Calculated properties

compound	symmetry	system	method	result	lab value
trigonal PtNiCo3	P3m1	-	EAM (force field)	G_VRH 32.15 GPa; E_VRH 91.05 GPa; c11 228.0 GPa; c12 190.8 GPa; c13 120.9 GPa; c33 310.7 GPa	-
TaNb	P4/nmm	-1% biaxial strain in the (001) plane	PET-OMAD-S (machine-learned potential)	atomic volume 18 Å³ per atom	-
cubic Cu2CoSn	Fm-3m	at 8 GPa	LDA (VWN)	net magnetic moment μ 0.1 μ_B/atom	-
wurtzite silicon carbide	-	-0.5% uniaxial strain along [0001]	rSCAN	calculated VBM–CBM gap 2.7 eV	unstrained SiC (2H, P63mc): band gap 3.3 eV (298 K, indirect, approximate)
tetragonal W2MoGe3Si3	I4mm	+2% biaxial strain in the (001) plane	DFT (r2SCAN)	energy relative to the unstrained structure 15.75 meV/atom; direction-averaged in-plane stress σip (positive for tension) 8.689 GPa	-
rhombohedral chromium(III) chloride	-	-	HSEsol	net magnetic moment μ 0.0 μ_B/atom	saturation moment per atom 0.75 μB (rhombohedral low-temperature phase, in a saturating field, 2 K, magnetization)
orthorhombic TiTa	Cmmm	+2.4% uniaxial strain along [100]	DFT (PBE)	longest center-to-vertex distance in the Ta coordination polyhedron 2.846 Å; ⟨ε⊥⟩ -0.998 %	-
tetragonal Al5GaN6	P4/mmm	-	DFT (LDA)	lowest Γ-point phonon frequency excluding acoustic modes (imaginary reported as negative) 160.4 cm-1	-